{"formula": "monoclinic CuPt₂", "sg": "C2/c, monoclinic", "case": "fixed Al₂Cu cell", "xc": "optB86b-vdW", "near-Fermi-level density of states (DOS, window half-width ≈ 0.2 eV) [states/eV per atom]": 1.237}
{"formula": "tetragonal Pd₂Ti", "sg": "I4/mmm, tetragonal", "observed": "a = 3.24, c = 8.48 Å (MoSi2 type)", "xc": "r2SCAN", "length of lattice vector a [Å]": 3.247, "unit-cell parameter c [Å]": 8.668, "density ρ [g/cm^3]": 9.476, "average nearest-neighbor distance ⟨dNN⟩ [Å]": 2.670}
{"formula": "rhombohedral SnPbTe₂", "sg": "R3m, rhombohedral", "case": "uniaxial strain ∥ [11̄00]: +2.4%", "xc": "r2SCAN", "cell volume per atom [Å³ per atom]": 35.7}
{"formula": "tetragonal Bi₂Hg₂RbCs", "sg": "P4mm, tetragonal", "xc": "LDA", "cell volume per atom [Å³ per atom]": 33.5}
{"formula": "YVO4", "sg": "I41/amd", "observed": "optical gap 3.78 eV (at an unstated temperature, by optical absorption, on a single crystal)", "xc": "mBEEF", "calculated band gap [eV]": 3.35}
{"formula": "triclinic Al₂MnS₂Se₂", "sg": "P1, triclinic", "xc": "DD-RSH-CAM", "highest spin magnetic moment among all atomic sites [μB]": 4.623}
{"formula": "tetragonal Al₂GaSb₃", "sg": "I4̄m2, tetragonal", "case": "external pressure of 1.5 GPa", "xc": "r2SCAN", "cell volume per atom [Å³ per atom]": 28.6}
{"formula": "rhombohedral ZnSe", "sg": "R3m, rhombohedral", "case": "+2% (0001) biaxial strain", "xc": "r2SCAN", "ΔE vs. the undeformed cell [meV/atom]": 7.363, "mean in-plane stress σ∥ (positive = tensile) [GPa]": 2.518}
{"formula": "hexagonal Co₂Y₂Te", "sg": "P6̄m2, hexagonal", "xc": "HSE06", "near-Fermi-level density of states (DOS, window half-width ≈ 0.2 eV) [states/eV per atom]": 0.338, "spin polarization ratio near the Fermi energy [%]": 51.39, "highest spin magnetic moment among all atomic sites [μB]": 1.954}
{"formula": "cubic Ir₃W", "sg": "Pm3̄m, cubic", "xc": "BLYP", "near-Fermi-level density of states (DOS, window half-width ≈ 0.2 eV) [states/eV per atom]": 0.801, "mean Fermi speed [10⁵ m/s]": 4.196}
{"formula": "orthorhombic Cu₄AgLi₅", "sg": "Cmmm, orthorhombic", "case": "uniaxial strain ∥ [100]: -1.5%", "xc": "LDA", "cell volume per atom [Å³ per atom]": 12.5}
{"formula": "Ti2Pt2InSb", "sg": "I-42d", "xc": "r2SCAN", "hole eff. mass (directional harmonic avg.) [m0]": 0.755}
{"formula": "triclinic Hg₄Mg₂Se₃S₃", "sg": "P1, triclinic", "xc": "PBEsol", "hole eff. mass (directional harmonic avg.) [m0]": 0.177, "polycrystalline shear modulus in the Voigt-Reuss-Hill approximation [GPa]": 14.95, "isotropic Young's modulus in the Voigt–Reuss–Hill (VRH) scheme [GPa]": 41.03, "highest Γ-point phonon frequency of the simulation cell [1/cm]": 347.2, "E_mix (ref. MgHg₂S₃ and MgHg₂Se₃, both Cmc21) [meV/atom]": -6.233, "ν_VRH": 0.373}
{"formula": "La2C", "sg": "P-3m1", "case": "on the lattice of Y2C", "xc": "PBEsol", "intrinsic resistivity at 300 K [μΩ·cm]": 58.9}
{"formula": "tetragonal RuMoZr", "sg": "I4mm, tetragonal", "xc": "PBEsol", "E_form [eV per atom]": -0.08}
{"formula": "monoclinic WCaO₄", "sg": "P2/c, monoclinic", "xc": "HSE06", "calculated band gap [eV]": 4.87}
{"formula": "cubic InB₃N₄", "sg": "P4̄3m, cubic", "xc": "SCAN", "cell volume per atom [Å³ per atom]": 8.0}
{"formula": "CsPbCO3F", "sg": "P-6m2", "case": "+1.5% biaxial strain in the (0001) plane", "xc": "HSE06", "calculated Eg (direct) [eV]": 5.151, "ΔE vs. the undeformed cell [meV/atom]": 2.177, "mean in-plane stress σ∥ (positive = tensile) [GPa]": 1.236}
{"formula": "rhombohedral AlTiCe₂O₆", "sg": "R3̄, rhombohedral", "xc": "LDA", "remark": "doubtful: it includes the strain energy of another functional's geometry", "E_form [eV per atom]": -3.55}
{"formula": "tetragonal AuIrPdTi", "sg": "I4̄m2, tetragonal", "case": "fixed TiPdNiAu cell", "xc": "r2SCAN", "average nearest-neighbor distance ⟨dNN⟩ [Å]": 2.728, "mean distance d_avg of the 12 nearest atoms from the Ir site [Å]": 2.728}
{"formula": "rhombohedral Al₂GaIn₂Sb₅", "sg": "R3m, rhombohedral", "xc": "GAM", "lowest ω_opt(Γ) (< 0 if imaginary) [1/cm]": 26.80}
{"formula": "rhombohedral HfSiC₂", "sg": "R3m, rhombohedral", "xc": "LAK", "cell volume per atom [Å³ per atom]": 13.3}
{"formula": "tetragonal AlMo₄", "sg": "I4/m, tetragonal", "xc": "PET-OMat-S (machine-learned potential)", "lowest ω_opt(Γ) (< 0 if imaginary) [1/cm]": 175.7}
{"formula": "rhombohedral BSe", "sg": "R3̄m, rhombohedral", "case": "external pressure of 0.5 GPa", "xc": "rev-vdW-DF2", "remark": "without LO-TO splitting", "highest phonon wavenumber at q = 0 (without LO–TO splitting) [1/cm]": 1030}